DFT results

We ran r2SCANh on Zn15NiO16 in Cm and found that its energy of formation is -1.63 eV/atom.
We ran r2SCAN on Cu2GeTe2Se in Imm2 and found that its energy of formation is -0.16 eV/atom.
We ran r2SCAN on La2In in P63/mmc (no spin) and found that its energy of formation is -0.48 eV/atom.
When Li2BaSnSe4 in Ama2 is calculated with HSE06+D3, the energy of formation is -1.35 eV/atom.
We ran r2SCANh on ZrSn15S32 in R-3m and found that its energy of formation is -0.56 eV/atom.
We ran r2SCAN on TiMoB2 in Amm2 and found that its energy of formation is -0.86 eV/atom.
When Nb5B6 in Cmmm is calculated with r2SCAN, the energy of formation is -0.84 eV/atom.
When Ag2HgSiTe4 in I-42m is calculated with HSE06+D3, the energy of formation is -0.11 eV/atom.
We ran r2SCAN on NiCoTe2 in P-3m1 and found that its energy of formation is -0.07 eV/atom.
When Ca23MnHf4O32 in Cmmm is calculated with r2SCAN0, the energy of formation is -3.32 eV/atom.
When Sr8Zr7RuO24 in P-1 is calculated with r2SCAN0, the energy of formation is -3.45 eV/atom.
We ran r2SCAN+U on DyMn2O5 in Pbam and found that its energy of formation is -2.69 eV/atom.
When argyrodite Ag8GeS6 is calculated with HSE06, the energy of formation is -0.24 eV/atom. As measured, it has a formation enthalpy of -287.9 kJ/mol (powder, 298 K, EMF with Ag4RbI5 solid electrolyte).
When Sr3V5O12 in Ia-3d is calculated with r2SCAN+U, the energy of formation is -2.81 eV/atom.
When ScVO3 in Pnma is calculated with r2SCAN+U, the energy of formation is -3.20 eV/atom.
When Mg7Pd2Ga2 in C2/m is calculated with r2SCAN, the energy of formation is -0.32 eV/atom.
We ran r2SCAN on Ti3TaC in C2/m and found that its energy of formation is -0.35 eV/atom.
We ran r2SCAN+rVV10 on dolomite-type SrSn(BO3)2 and found that its energy of formation is -2.67 eV/atom.
We ran r2SCANh on Cu16Al16TeSe16S15 in C2 and found that its energy of formation is -0.89 eV/atom.
When Y3C in P-3m1 is calculated with vdW-DF3-opt2, the energy of formation is -0.24 eV/atom.
We ran HSEsol on ZrSnSe4 in P2/m and found that its energy of formation is -0.92 eV/atom.
When Pd2CdAl in P4/mmm is calculated with r2SCAN, the energy of formation is -0.72 eV/atom.
When Zr12Nb4C15Cl in R3m (no spin) is calculated with r2SCAN, the energy of formation is -0.90 eV/atom.
We ran r2SCAN on ytterbium monoxide in Fm-3m and found that its energy of formation is -3.18 eV/atom.